Computed values

1. Eu2SeTe (P4/mmm): r2SCAN+rVV10 (remark: doubtful: it includes the strain energy of another functional's geometry) formation energy from the elements -2.1 eV atom⁻¹
2. rubidium tin bromide (Pm-3m): PBE formation energy from the elements -1.3 eV atom⁻¹
3. Mg2ZnCdHg2Te6 (Pmn21), 2 + 2 superlattice: PET-OMAD-S (machine-learned potential) cell volume per atom 33 A^3/atom
4. VCo2Sn (Fm-3m): LDA (remark: doubtful) density of states within about 0.4 eV of the Fermi energy 1.132 states/eV per atom, spin polarisation in the vicinity of the Fermi level 23.74 %
5. Ga2AlAs3 (P3m1): PET-OMat-S (machine-learned potential) cell volume per atom 24 A^3/atom
6. Hf3CN (R-3): LDA formation energy from the elements -1.3 eV atom⁻¹
7. germanium carbide, 2D sheet: rev-vdW-DF2 computed direct gap E_g,dir 2.029 eV
8. 2H-copper gallium oxide: SevenNet-l3i5 (machine-learned potential) cell volume per atom 11 A^3/atom [measured: CuGaO2 (R-3m): volume = 11.32 Å³/atom (diffraction)]